First-principles data

| Crystal | Space group | Functional | Remark | Volume [Å³ per atom] | observed |
|---|---|---|---|---|---|
| UN | Fm-3m | PET-OMat (a learned potential that was trained on PBE), at its own relaxed structure and not DFT's | - | 14.3 | volume = 14.56 Å³/atom (diffraction) |
| La4Cu6MnS10 | P-1 | HSE06+D3 | D3 may have made this false | 18.6 | volume = 19.36 Å³/atom (diffraction) |
| Cu3Mg(OH)6Cl2 | P-3m1, no. 164 | RPBE | - | 11.9 | volume = 10.88 Å³/atom (293 K, diffraction) |
| inverse spinel NiFe2O4 | Imma | r2SCANh | - | 10.2 | - |
| C15 CaAl2 | Fd-3m, no. 227 | DFT-HSE06 | - | 21.3 | volume = 21.49 Å³/atom (diffraction) |
| NaSc(SeO3)2 | Pnma, no. 62 | DFT-HSE06 | - | 14.6 | volume = 14.24 Å³/atom (298 K, diffraction) |
| CaCu5-type LaNi5 | P6/mmm | BEEF-vdW | - | 14.7 | volume = 14.42 Å³/atom (diffraction) |
| α-BiB3O6 | C2 | DFT-HSE06 | - | 11.8 | volume = 11.13 Å³/atom (diffraction) |
| Li2BeF4 | R-3 | DFT-PBE | - | 11.3 | volume = 10.82 Å³/atom (diffraction) |
| RbTiO(AsO4) | Pna21 | DFT (LDA) | - | 14.3 | volume = 14.90 Å³/atom (295 K, diffraction) |
| Ru | - | vdW-DF3-opt2 | - | 13.6 | volume = 13.57 Å³/atom (diffraction) |
| Be3Al2Si6O18 beryl | - | BEEF-vdW | - | 12.0 | volume = 11.64 Å³/atom (diffraction) |
| B33 ZrPt | - | DFT-PBE | - | 19.4 | ZrPt (Pm-3m): volume = 18.13 Å³/atom (diffraction) |
| BaCuSF | P4/nmm, no. 129 | r2SCAN-L | - | 19.0 | - |
| zircon-type HoPO4 | - | rev-vdW-DF2 | - | 11.9 | volume = 11.86 Å³/atom (diffraction) |
| monoclinic SmPO4 | - | PBE0 | - | 11.9 | volume = 11.85 Å³/atom (diffraction) |